Simulation summary

GGA-PBEsol predicts that In3AlSb4 (space group Pmm2) (-1.5% biaxial strain in the (100) plane) has a computed smallest direct gap of 0.165 eV. In experiments on unstrained CdGa2Se4 (I-4), the smallest direct gap is 2.5 eV (photoconductivity). rSCAN predicts that defect chalcopyrite CdGa₂Se₄ (-3% isotropic strain within the (001) plane) has a computed smallest direct gap of 1.901 eV. HSE06@PBE gives ZrSi₅N₈ (space group I4̄, #82) (constrained to the GeSi₅N₈ lattice) a computed smallest direct gap of 5.041 eV. PBE0@PBE gives RbNbN2 (space group R-3m) a computed smallest direct gap of 3.127 eV. In the lab, unstrained SiO2 (P42/mnm) shows an optical gap of 8.75 eV (single crystal, 290 K, optical absorption threshold). r2SCAN+D3(BJ)-ATM gives quartz (SiO₂) (space group P3₂21, #154) (+1% isotropic strain within the (0001) plane) a computed smallest direct gap of 6.903 eV. Measurements on ZnSnO3 (R-3) find a band gap of 3.7 eV (powder, optical absorption). HSEsol gives ZnSnO₃ (space group C2/m, #12) a computed smallest direct gap of 2.294 eV. r2SCAN0 predicts that NaScO₂ (space group I4₁/amd, #141) has a computed smallest direct gap of 6.462 eV. HSE06@PBE predicts that CdPtH6 (space group R-3) (at 3 GPa) has a computed smallest direct gap of 3.146 eV. GGA-PBE predicts that HfZrTiSiO₈ (space group P2, #3) ((100) in-plane biaxial strain of +2%, no out-of-plane cell relaxation) has a computed smallest direct gap of 2.600 eV. PBE+D3(BJ) predicts that CdSn₂ZnO₄ (space group P4/nmm, #129) has a computed smallest direct gap of 1.153 eV. r²SCAN predicts that AlBN2 (space group Pmma) has a computed smallest direct gap of 3.029 eV. HSE06@PBE gives Zr₂N₂O (space group I4/mmm, #139) a computed smallest direct gap of 3.297 eV. In the lab, InSe (R3m) shows a smallest direct gap of 1.35 eV (rhombohedral). PBE+D3(BJ) predicts that rhombohedral InSe has a computed smallest direct gap of 0.295 eV. HSE06@PBE gives InGa2AlO6 (space group Cm) (+1.6% biaxial strain in the (001) plane) a computed smallest direct gap of 3.106 eV. HSE predicts that ordered InP₀.₅As₀.₅ (space group P4̄m2, #115) has a computed smallest direct gap of 0.426 eV. PBE0@PBE predicts that NaYF₄ (space group R3̄m, #166) (at 5 GPa) has a computed smallest direct gap of 10.33 eV.